Calculated properties

MS-B86bl run on Ti3Cu4 (I4/mmm) finished: volume per atom = 13.8 Å³ per atom [measured: volume = 13.86 Å³/atom (diffraction)]
rev-vdW-DF2 run on SiSb4Te7 (P-3m1, No. 164), +2.4% isotropic strain within the (0001) plane finished: E_strain = 7.629 meV per atom, mean in-plane normal stress in the tension-positive convention = 1.600 GPa
AM05 run on Ru2Al3Ga (C2) finished: volume per atom = 13.7 Å³ per atom
PBEsol run on Nb3SnTe6 (P6322, No. 182) finished: calculated band-gap energy = 0.00 eV